Calculated properties

| formula | symmetry | case | theory | remark | result | observed |
|---|---|---|---|---|---|---|
| stannite Cu2HgGeS4 | I-42m | +1% uniaxial strain along [100] | r²SCAN+D3(BJ)+SOC | - | V/N 19.5 Å3/atom | unstrained Cu2HgGeS4 (I-42m): volume 19.84 Å³/atom (diffraction) |
| Au4In3Sn3Sb2 | R3m, no. 160 | - | OFR2 | doubtful: it includes the strain energy of another functional's geometry | enthalpy of formation -0.11 eV per atom | - |